First-principles data

## Na6Sn2S7 [C2/c], In substituting for Sn, 1 in 4
PBE results
cell parameter a: 9.412 Å
unit-cell parameter b: 10.84 Å
unit-cell parameter c: 15.36 Å
average nearest-neighbor distance at the 4-coordinate dopant site: 2.479 Å
ΔV_atom/V_atom: -0.658 %

## tetragonal Al4RhIr [I4/mmm], substitutional nickel on the rhodium site (Ni_Rh), 1 in 4
PBE results
cell parameter a: 6.051 Å
unit-cell parameter c: 5.578 Å
average nearest-neighbor distance at the 10-coordinate dopant site: 2.572 Å
ΔV_atom/V_atom: -0.986 %

## tetragonal rubidium tetrachlorocadmate (Rb2CdCl4) [I4/mmm]
PBEsol results
cell parameter a: 5.179 Å
unit-cell parameter c: 16.00 Å
calculated density: 3.289 g/cm3
mean nearest-neighbour distance: 2.757 Å
shortest interatomic distance d_min: 2.569 Å
experiment: a = 5.195, c = 16.13 Å (single crystal, 295 K, single-crystal X-ray diffraction)

## rhombohedral TaZrB2 [R-3m]
PBE results
cell parameter a: 3.343 Å
unit-cell parameter c: 16.49 Å
calculated density: 9.170 g/cm3
mean nearest-neighbour distance: 2.345 Å
shortest interatomic distance d_min: 2.319 Å